Li2HI (space group P4/mmm) by GGA-PBEsol -> computed VBM–CBM gap 2.80 eV
antifluorite Rb2Te (space group Fm-3m) by r²SCAN -> computed VBM–CBM gap 2.29 eV [experimental value: Rb2Te (phase not stated): band gap = 3.3 eV]
hexagonal La2O2S (space group P-3m1), at 4 GPa by mBJ -> computed VBM–CBM gap 4.01 eV
Mg2Zn (space group Fm-3m, no. 225) by r²SCAN -> computed VBM–CBM gap 0.00 eV
LiBeSb (space group P4/nmm, no. 129) by LDA -> computed VBM–CBM gap 0.66 eV
zincblende InP by GW (G0W0 from PBE) -> computed VBM–CBM gap 1.20 eV [experimental value: band gap = 1.3 eV (300 K)]
BN (space group P-6m2, no. 187), under biaxial strain of -1.5% in the (0001) plane by GFN1-xTB (tight binding) -> computed VBM–CBM gap 4.09 eV [experimental value: unstrained BN (P-6m2): optical gap = 6.04 eV (deep-UV cryogenic micro-photoluminescence of the exciton)]
Ca2ZnN2 (space group I4/mmm) by GGA-PBE -> computed VBM–CBM gap 0.75 eV [experimental value: band gap = 1.6 eV (crystalline Ca2ZnN2, powder)]
Al2NP (space group R3m, no. 160), under biaxial strain of -0.8% in the (0001) plane by PBE+D3(BJ) -> computed VBM–CBM gap 0.00 eV
rocksalt CaS by GW (G0W0 from LDA) -> computed VBM–CBM gap 4.13 eV [experimental value: band gap = 4.41 eV]
GaAl2P3 (space group I-4m2, no. 119), +1.6% axial strain along [001] at fixed cross-section by PBE0@PBE (remark: doubtful: the k-mesh, or the interpolation on it, may be too coarse) -> computed VBM–CBM gap 2.88 eV
cubic SrF2, at 12 gigapascals by GGA-PBEsol -> computed VBM–CBM gap 7.59 eV
rocksalt PbTe by r²SCAN -> computed VBM–CBM gap 1.09 eV [experimental value: band gap = 0.19 eV (rock salt, 4 K, earlier experiment)]
cubic BAs (space group F-43m, no. 216), at 2.5 gigapascals by GW (G0W0 from PBEsol) -> computed VBM–CBM gap 1.74 eV [experimental value: BAs (cubic (zinc blende), F-43m) at ambient pressure: band gap = 1.82 eV (single crystal, 300 K, UV-visible absorption)]
wurtzite ZnO, at 8 gigapascals by PBE+D3(BJ) -> computed VBM–CBM gap 0.88 eV [experimental value: ZnO (wurtzite, P63mc) at ambient pressure: band gap = 3.37 eV]
beta-AgI by PBE0 -> computed VBM–CBM gap 3.21 eV [experimental value: band gap = 2.8 eV]
CuAg3I4 (space group P-43m) by HSE -> computed VBM–CBM gap 2.45 eV
NbCo2Ga (space group P4/mmm, no. 123) by GGA-PBEsol -> computed VBM–CBM gap 0.00 eV
InScN2 (space group P-4m2), on the lattice of InGaN2 by PBE0 -> computed VBM–CBM gap 3.31 eV
rocksalt AgBr (space group Fm-3m, no. 225), at 4 gigapascals by HSE -> computed VBM–CBM gap 1.86 eV [experimental value: AgBr (Fm-3m) at ambient pressure: band gap = 2.7 eV (indirect)]
beta-cristobalite SiO2 (space group I-42d, no. 122), under uniaxial strain of -2% in the [001] direction by GW (G0W0 from PBE) -> computed VBM–CBM gap 8.97 eV [experimental value: unstrained SiO2 (quartz, P3121): band gap = 9.0 eV (approximate)]
GaBAsSb (space group R3m, no. 160), under biaxial strain of +0.8% in the (0001) plane by GGA-PBEsol -> computed VBM–CBM gap 0.64 eV
RhCu (space group Pmmn, no. 59) by GGA-PBE -> computed VBM–CBM gap 0.00 eV
Be2C (space group Fm-3m), +3% biaxial strain in the (001) plane by HSE06@PBE -> computed VBM–CBM gap 1.42 eV
ordered In0.5Al0.5N (space group R3m, no. 160), under biaxial strain of -1% in the (0001) plane by optB88-vdW -> computed VBM–CBM gap 0.90 eV [experimental value: In0.5Al0.5N (alloy, wurtzite, P63mc): optical gap = 2.56 eV (film, sputtered on sapphire, degenerate n-type 10^20-10^21 cm-3, Burstein-Moss shifted)]
Y2C (space group R-3m, no. 166), at 4.5 gigapascals by GGA-PBE -> computed VBM–CBM gap 0.00 eV [experimental value: Y2C (R-3m) at ambient pressure: band gap = 0 eV (metallic, no gap)]
NbWCo6 (space group P-6m2) by r²SCAN -> computed VBM–CBM gap 0.00 eV
ordered Mg0.5Zn0.5O (space group P4/mmm, no. 123), under biaxial strain of -1.2% in the (001) plane by HSE06@PBE -> computed VBM–CBM gap 3.66 eV [experimental value: Mg0.5Zn0.5O (alloy): band gap = 4.5 eV (film, metastable solid solution)]
rock-salt NaBr (space group Fm-3m), +2% uniaxial strain along [001] by r2SCAN+D3(BJ) -> computed VBM–CBM gap 5.02 eV [experimental value: unstrained NaBr (rock-salt, Fm-3m): band gap = 7.5 eV (approximate)]
tetragonal PbTiO3 by GGA-PBEsol -> computed VBM–CBM gap 1.69 eV
cubic antiperovskite Ca3NSb, +3.6% axial strain along [001] at fixed cross-section by HSE -> computed VBM–CBM gap 1.06 eV
fluorite CdF2 by LDA -> computed VBM–CBM gap 2.76 eV [experimental value: band gap = 7.8 eV (an indirect gap, at an unstated temperature)]